First-principles data

Y3Mn3Ga [Cmcm] was studied in GGA-PBE, where its largest local magnetic moment (spin contribution) equals 2.260 μB.

Within PBE+U, Mn2CrO4 [Cc, #9] is found to have a largest local magnetic moment (spin contribution) of 4.560 μB.

CuCr2Se2O10 [C2/m, #12] was studied in r²SCAN, where its largest local magnetic moment (spin contribution) equals 2.600 μB.

CrAl3O6 [R3, #146] was studied in GGA-PBE, where its largest local magnetic moment (spin contribution) equals 2.389 μB.

Within GGA-PBEsol, CuMn2BiSe4 [Cm, #8] is found to have a largest local magnetic moment (spin contribution) of 3.972 μB.

Within DFT-LDA, Mn2SeTe [C222] (+2% uniaxial strain along [001]) is found to have a largest local magnetic moment (spin contribution) of 4.410 μB.

Within PBE+U, MgMn4O5 [P3m1, #156] is found to have a largest local magnetic moment (spin contribution) of 4.580 μB.

MnTe [Cmc21] was studied in HSE, where its largest local magnetic moment (spin contribution) equals 4.386 μB. In the lab, MnTe (P63/mmc) shows an ordered moment of 4.62 μB (for Mn, at 2 K, by neutron diffraction, on a single crystal).

Within r²SCAN, RbFeTe2 [C2/c, #15] (+0.75% biaxial strain parallel to (100)) is found to have a largest local magnetic moment (spin contribution) of 3.326 μB.

A free-standing 2D crystal of CrPSe4 (biaxial in-plane strain ε = +6%) was studied in MS2, where its largest local magnetic moment (spin contribution) equals 2.710 μB.

AgCrS2 [R3m, #160] (spins antiparallel between neighbouring (10-10) planes) was studied in GGA-PBEsol, where its largest local magnetic moment (spin contribution) equals 2.637 μB and its ΔE vs. ferromagnetic start equals -16.55 meV per Cr atom. Experiment gives AgCrS2 (R3m) an ordered moment of 2.66 μB (for Cr, 1.5 K, neutron powder diffraction).

CsScCoF6 [Imma] was studied in PBE+U, where its largest local magnetic moment (spin contribution) equals 2.790 μB.

Within GGA-PBEsol, a free-standing 2D crystal of MnPS3 (remark: not the ground state) is found to have a largest local magnetic moment (spin contribution) of 3.905 μB.

VCl2 [C2/m, #12] (-1% biaxial strain parallel to (001)) was studied in PBE+D3(BJ), where its largest local magnetic moment (spin contribution) equals 2.455 μB, its E_strain equals 1.187 meV/atom and its mean in-plane stress σ∥ (positive = tensile) equals -0.797 GPa.

Within GGA-PBE, dwornikite (H2NiSO5) (+2% uniaxial deformation along [001]) is found to have a largest local magnetic moment (spin contribution) of 1.639 μB, an E_strain of 0.912 meV/atom and a uniaxial stress (tension positive) of 1.791 GPa.

Cs2CoSe2 [Ibam, #72] (+1.6% biaxial strain parallel to (100)) was studied in r²SCAN (remark: not the ground state), where its largest local magnetic moment (spin contribution) equals 2.313 μB.

Within GGA-PBE, rutile-type NiF2 (-1.6% biaxial strain parallel to (001)) is found to have a largest local magnetic moment (spin contribution) of 1.639 μB. When unstrained NiF2 (tetragonal, P42/mnm) is measured, the ordered moment is 2 μB (for Ni, 23 K).

Within PW91, MnCo3PbGa3 [R3, #146] (-1% biaxial strain parallel to (0001)) is found to have a largest local magnetic moment (spin contribution) of 3.035 μB.

Within PBE+U, CoMnO3 [R-3, #148] is found to have a largest local magnetic moment (spin contribution) of 3.070 μB.

LiCuO2 [R-3m, #166] was studied in LDA (VWN) (remark: not the ground state), where its largest local magnetic moment (spin contribution) equals 0.000 μB.

Within r²SCAN, Sc5NiN6 [P-3m1, #164] is found to have a largest local magnetic moment (spin contribution) of 0.800 μB.

Within r²SCAN, Rb6Ir3CoO12 [R-3, #148] is found to have a largest local magnetic moment (spin contribution) of 1.070 μB.

Within PBE+U, EuCo9Si2 [I41/amd, #141] is found to have a largest local magnetic moment (spin contribution) of 6.670 μB.

CdNiFe4O8 [R3m, #160] was studied in PBE+U, where its largest local magnetic moment (spin contribution) equals 4.280 μB.

scacchite (MnCl2) was studied in LDA+U (remark: not the ground state), where its largest local magnetic moment (spin contribution) equals 4.561 μB.

RbScCuN2 [P-4m2, #115] was studied in HSE, where its largest local magnetic moment (spin contribution) equals 0.440 μB.

ilmenite (TiFeO3) (-1% uniaxial deformation along [0001]) was studied in PBE+U, where its largest local magnetic moment (spin contribution) equals 3.592 μB. In experiments on unstrained TiFeO3 (R-3), the ordered moment is 4 μB (for Fe, approximate, neutron diffraction).

Pr2O3 [P-3m1, #164] (+1% uniaxial deformation along [0001]) was studied in HSE, where its largest local magnetic moment (spin contribution) equals 1.892 μB.

Within r²SCAN, Cs2Mn3PbF12 [R-3m, #166] is found to have a largest local magnetic moment (spin contribution) of 4.090 μB.

NiSnTa2O8 [C2/m] was studied in GGA-PBE, where its largest local magnetic moment (spin contribution) equals 1.592 μB.

CrF3 [R-3c, #167] was studied in GGA-PBEsol, where its largest local magnetic moment (spin contribution) equals 2.373 μB. In the lab, it shows an ordered moment of 3 μB (for Cr, 4.2 K).

LiFeS2O8 [C2/m, #12] (at a pressure of 2 GPa) was studied in SCAN, where its largest local magnetic moment (spin contribution) equals 4.183 μB. Measurements on LiFeS2O8 (P21/c) at ambient pressure find an ordered moment of 4.33 μB (for Fe, 1.85 K, neutron powder diffraction).